Computed values

compound, space group, experiment, functional, remark, result
ZnMnSe2, "Pmn2_1, no. 31", -, HSE06, -, "maximum magnetic moment on an individual atom 4.39 Bohr magnetons; saturation magnetization 0.00 T; lowest energy among non-FM spin configurations, referenced to FM -49 meV per magnetic atom"
Lu13Co18H24, P4/mmm, -, r2SCAN, the magnetic order is undecided, "maximum magnetic moment on an individual atom 1.96 Bohr magnetons; saturation magnetization 0.62 T; abs(P(EF)) 42 %; lowest energy among non-FM spin configurations, referenced to FM 0.0 meV per magnetic atom"
Cr2SiSe5, "P-1, no. 2", -, r2SCAN+rVV10, the magnetic order is undecided, "maximum magnetic moment on an individual atom 3.02 Bohr magnetons; saturation magnetization 0.38 T; lowest energy among non-FM spin configurations, referenced to FM 0.0 meV per magnetic atom"
FeB, "Cmcm, no. 63", "FeB (Pnma): ordered moment 1.1 μB (for Fe, 4 K, magnetisation), saturation moment per atom 0.56 μB (extrapolated to 0 K)", r2SCAN, -, "maximum magnetic moment on an individual atom 1.99 Bohr magnetons; saturation magnetization 1.39 T; abs(P(EF)) 48 %; lowest energy among non-FM spin configurations, referenced to FM 40 meV per magnetic atom"
ZnCr2(PO4)2, "C2/c, no. 15", -, r2SCAN+U, -, "maximum magnetic moment on an individual atom 3.14 Bohr magnetons; saturation magnetization 0.00 T; lowest energy among non-FM spin configurations, referenced to FM -23 meV per magnetic atom"
NiSnO3, "R3c, no. 161", -, r2SCAN+U, -, "maximum magnetic moment on an individual atom 1.68 Bohr magnetons; saturation magnetization 0.00 T; lowest energy among non-FM spin configurations, referenced to FM -17 meV per magnetic atom"
Nb2V5Cu3, P4/mmm, -, r2SCAN, -, "maximum magnetic moment on an individual atom 1.84 Bohr magnetons; saturation magnetization 0.00 T; abs(P(EF)) 0.00 %; lowest energy among non-FM spin configurations, referenced to FM -77 meV per magnetic atom"
Mn4BiAs2, P63/mmc, -, r2SCAN, -, "maximum magnetic moment on an individual atom 4.16 Bohr magnetons; saturation magnetization 0.00 T; abs(P(EF)) 0.00 %; lowest energy among non-FM spin configurations, referenced to FM -227 meV per magnetic atom"